We ran WC on cubic TaRhCoZn in F-43m (+2.4% biaxial strain parallel to (110)) and found that its DOS within ~0.2 eV of EF is 0.846 states/eV per atom, its ⟨vF⟩ is 2.577 10⁵ m/s, its strain energy is 13.37 meV/atom and its average of the two in-plane principal stresses (tension taken as positive) is 6.047 GPa.
When hexagonal Mg6MnAs2 in P-62m ([0001] axis strained uniaxially by +0.75%) is calculated with TPSS, the DOS within ~0.2 eV of EF is 0.547 states/eV per atom, the spin polarisation of the electronic states near the Fermi level is -56.52 % and the highest spin moment of any atom is 3.581 Bohr magnetons.
When orthorhombic Li2Ba2AsBi in Amm2 is calculated with vdW-DF-C09, the directionally averaged hole effective mass (harmonic mean) is 0.207 m_e.
We ran spline MEAM (force field) on β-wolfram and found that its average volume per atom is 15.9 Å³/atom. When it is measured, the volume is 16.42 Å³/atom (diffraction).